Within rev-vdW-DF2, CoGa2O4 (space group Imma) is found to have a mean atomic volume of 10.4 Å³ per atom. Within DFT (r2SCAN), aragonite (calcium carbonate) is found to have a theoretical Eg of 4.90 eV. CsVO3 (space group Pbcm) was studied in vdW-DF-cx, where its theoretical direct gap Eg^dir equals 3.10 eV. Experiment gives AgGaTe2 (I-42d) a = 6.301, c = 11.96 Å (chalcopyrite, 298 K). Within optB88-vdW, chalcopyrite silver gallium ditelluride is found to have a cell parameter a of 6.402 Å and a unit cell dimension c of 12.272 Å. When CeIn3 (Pm-3m) is measured, the formation enthalpy is -47.88 kcal/mol (AuCu3 type, 298 K, DTA). CeIn3 (space group Pm-3m) was studied in HSE06+D3, where its ΔEf equals -0.65 eV/atom. When Mg3Al2Si3O12 (Ia-3d) is measured, the shear modulus is 90 GPa (garnet), the Poisson's ratio is 0.274 (295 K, Voigt-Reuss-Hill average of measured elastic constants), the C11 is 296.2 GPa (pyrope, garnet, single crystal, 298 K) and the C12 is 117 GPa (pyrope, garnet, single crystal, 298 K). Within r2SCAN+D3, pyrope (Mg3Al2Si3O12) is found to have a shear modulus (isotropic average) of 97.0 GPa, a Young's modulus (isotropic average) of 247 GPa, a ν_iso of 0.271, a C11 of 310 GPa, a C12 of 114 GPa and a C13 of 114 GPa. beta-tungsten oxide (W10O29) was studied in r2SCAN0, where its m_spin(W) equals 0.00 μ_B. In experiments on Rb2AgVS4 (Fddd), the volume is 28.16 Å³/atom (diffraction). Within rev-vdW-DF2, Rb2AgVS4 (space group Fddd) is found to have a mean atomic volume of 27.5 Å³ per atom.